DFT results

| compound | symmetry | system | theory | remark | result | experimental value |
|---|---|---|---|---|---|---|
| Ru3Pd3Al5Sn | Cmm2 | - | PET-OMAD-S (machine-learned potential) | - | softest optical mode frequency at q = 0 (negative if unstable) 66.91 1/cm | - |
| Pd5NiGe4 | Pm | +0.75% uniaxial strain along [100] | LDA | - | average DOS within approximately ±0.2 eV of the Fermi level 0.208 states/eV per atom | - |
| BiRbSTe | R3m | - | optPBE-vdW | without LO-TO splitting | highest phonon wavenumber at q = 0 (without LO–TO splitting) 198 1/cm | - |
| BaFeRhO6 | P312 | - | PBEsol | doubtful | average DOS within approximately ±0.2 eV of the Fermi level 0.251 states/eV per atom; spin polarisation in the vicinity of the Fermi level 47.66 %; Voigt–Reuss–Hill shear modulus 37.81 GPa; modulus of elasticity (Hill average) 100.7 GPa; elastic stiffness coefficient c11 206.2 GPa; elastic stiffness coefficient c12 115.5 GPa | - |
| Cu4Mg4CdCa | P-1 | - | HSE12s | - | average DOS within approximately ±0.2 eV of the Fermi level 0.379 states/eV per atom | - |
| Ba2Ca2PBiS | I4mm | - | HSE06 | - | crystal density 4.410 g/cm3; average distance from each atom to its closest neighbor 2.969 Å; a 5.182 Å; c 17.58 Å; ⟨d⟩ from the P site to its 9 NNs 3.518 Å | - |
| Li3VO4 (lithium orthovanadate) | P2/c | uniaxially strained by -2% along [010] | r2SCAN | - | cell volume per atom 8.2 Å³ per atom | unstrained Li3VO4 (Pmn21): volume = 10.65 Å³/atom (diffraction) |
| Zr3HfP4 | P3m1 | - | vdW-DF-C09 | - | average DOS within approximately ±0.4 eV of the Fermi level 0.304 states/eV per atom | - |
| RbCNS | Pbcm | on the lattice of KCNS | PBEsol | doubtful | hole effective mass (harmonic mean over directions) 1.496 m_0 | - |
| NiRb2Cl5 | I4mm | - | r2SCAN | - | incompressibility 14 GPa | - |
| Ag2Ba3P4 | C2/m | - | PET-OMat-S (machine-learned potential) | - | Voigt–Reuss–Hill shear modulus 30.79 GPa; modulus of elasticity (Hill average) 77.05 GPa; Poisson's ratio (Voigt–Reuss–Hill average) 0.251; longitudinal wave speed c_L in a polycrystal 4.154 km/s; transverse wave speed c_T in a polycrystalline solid 2.395 km/s; Debye temperature derived from elastic moduli 267.8 K | - |
| Pb2Sn2MgS5 | R3m | - | vdW-DF-cx | doubtful: it includes the strain energy of another functional's geometry | heat of formation -0.91 eV/atom | - |
| MoSrS4 | I41/amd | +4.5% isotropic strain within the (001) plane | TASK | - | hole effective mass (harmonic mean over directions) 2.218 m_0 | - |
| VZrHf2N4 | Pmmm | same cell size and shape as Hf2ZrTiN4 | PBEsol | - | net spin moment 0.15 Bohr magnetons per atom | - |
| YSi2 (yttrium disilicide) | P6/mmm | - | SOGGA | - | average DOS within approximately ±0.2 eV of the Fermi level 0.576 states/eV per atom; ⟨v_F⟩ 6.977 10⁵ m/s | - |
| Zn5Au | Cmmm | - | r2SCAN | - | average DOS within approximately ±0.2 eV of the Fermi level 0.252 states/eV per atom | - |
| BiLa5Se4 | I4/m | - | HSE06 | doubtful: it includes the strain energy of another functional's geometry | heat of formation -2.01 eV/atom | - |
| PbAlPd6 | Amm2 | - | PBEsol | - | average DOS within approximately ±0.4 eV of the Fermi level 0.652 states/eV per atom | - |
| AuS2Cl | C2221 | - | PET-OMAD-S+D3(BJ) (machine-learned potential) | doubtful: it relaxed to a cell whose proportions differ from the given one's by over 8% | cell volume per atom 22.3 Å³ per atom | - |
| L10 NiCo | - | starting from the P4/mmm structure | WC | - | net spin moment 1.15 Bohr magnetons per atom | NiCo (alloy, Fm-3m): saturation moment per atom = 1.235 μB (magnetic induction) |
| MnNbSb | P4/nmm | - | PBEsol | - | cell volume per atom 17.0 Å³ per atom | - |
| C54 titanium digermanide | Fddd | uniaxially strained by -1.5% along [010] | r2SCAN | - | cell volume per atom 15.6 Å³ per atom | unstrained TiGe2 (Fddd): volume = 15.97 Å³/atom (diffraction) |
| TlSeS | P21/c | - | HSE06 | - | crystal density 5.852 g/cm3; average distance from each atom to its closest neighbor 2.472 Å; a 5.283 Å; cell parameter along the b axis 9.605 Å; c 7.055 Å; β (conventional cell) 90.15 degrees | - |
| BiIn2 | Fm-3m | - | LDA | doubtful | ⟨v_F⟩ 5.279 10⁵ m/s | - |